First-principles data

crystal, space group, case, theory, remark, result, experimental value
Cd3HgSTe3, "R3m, rhombohedral", -, MACE-MPA-0 (machine-learned potential), -, formation energy -0.3 eV/atom, -
InGa2, "I4/mmm, tetragonal", -, SCAN, -, density of states within about 0.2 eV of the Fermi level 0.399 states/eV per atom; mean Fermi velocity 13.91 10⁵ m/s, -
B6As5Sb, "Pm, monoclinic", -1% biaxial strain in the (100) plane, GFN1-xTB (tight binding), -, electron effective mass 0.33 m_e, -
Pb2SeTe, "Cm, monoclinic", -, rev-vdW-DF2, -, volume 32 Å³/atom, -
CrPt, "Pmma, orthorhombic", -1% biaxial strain in the (001) plane, r²SCAN, -, longest distance from Pt to its first shell of neighbours 2.781 Å; strain normal to the (001) plane 0.665 %, -
CdI2-type SnSe2, -, -, rSCAN, doubtful: it includes the strain energy of another functional's geometry, formation energy -0.4 eV/atom, formation enthalpy -124.7 kJ/mol (298 K)
CH7P7O4, Pc, +2% biaxial strain in the (100) plane, rVV10, -, volume 15 Å³/atom, -
Sn3Si4Ge7, "R3m, rhombohedral", R3m order with 29% unlike pairs, PET-OMat-S (machine-learned potential), -, volume 25 Å³/atom, -
Co4LiGaGe2, "P4/mmm, tetragonal", -, r²SCAN, -, lattice constant a 3.987 Å; lattice constant c 5.605 Å; density 8.531 g/cm³; mean distance to the nearest neighbour 2.431 Å, -
MgV2O4, "Cmcm, orthorhombic", spins alternating (010) planes, HSE12s, doubtful: it includes the strain energy of another functional's geometry, energy relative to the ferromagnetic start -25.72 meV per V atom, -
PbMn2N3, "Cmcm, orthorhombic", -, LDA, -, density of states within about 0.4 eV of the Fermi level 0.597 states/eV per atom, -
BiCrCl6, C2, -, LDA, doubtful, hole mass (harmonic mean over directions) 3.511 m_e, -
Nb5Ir, "Cmmm, orthorhombic", at 12 GPa, LDA (VWN), -, density of states within about 0.2 eV of the Fermi level 0.582 states/eV per atom, -
In5GaAlN7, "R3m, rhombohedral", -, HSE03, -, computed band gap 1.5 eV, -
KHCl2, "R-3m, rhombohedral", -, GGA-PBEsol, -, static dielectric constant 7, -
wurtzite-derived ZnTiN2, -, -, SG4, doubtful: it includes the strain energy of another functional's geometry, formation energy -0.9 eV/atom, -
orthorhombic SiSe2, -, +3% biaxial strain in the (001) plane, rev-vdW-DF2, -, volume 29 Å³/atom, unstrained SiSe2 (Ibam): volume 28.25 Å³/atom (diffraction)
Sr4Zn, "I4/mmm, tetragonal", +1.2% biaxial strain in the (100) plane, GGA-PBEsol, -, computed band gap 0.0 eV, -
Cs2NiIClBr2, "Pm, monoclinic", -, HSE06, -, density 3.515 g/cm³; mean distance to the nearest neighbour 2.701 Å; lattice constant a 7.919 Å; lattice constant b 4.895 Å; lattice constant c 7.920 Å; β of the conventional cell 95.71 °, -
Mg3TeSe2, "Immm, orthorhombic", +2% biaxial strain in the (010) plane, PET-OMat-S (machine-learned potential), -, volume 23 Å³/atom, -
gamma′-Ni3Al, "Pm-3m, cubic", -1% biaxial strain in the (001) plane, AM05, -, density of states within about 0.2 eV of the Fermi level 0.943 states/eV per atom; mean Fermi velocity 2.334 10⁵ m/s; spin polarisation near the Fermi level -35.34 %; largest spin moment on one atom 0.234 μB, "unstrained Ni3Al (cubic Cu3Au type (L1_2), Pm-3m): ordered moment 0.075 μB (for Ni, magnetisation)"
FeCoB2, "P1, triclinic", -, GGA-PBEsol, -, magnetic moment 0.2 μB/atom, -
Pb2HfTiO6, "Fm-3m, cubic", -, HSE06, -, electron effective mass 0.28 m_e, -
AgRu7, "Fm-3m, cubic", -, vdW-DF, doubtful, density of states within about 0.2 eV of the Fermi level 1.466 states/eV per atom, -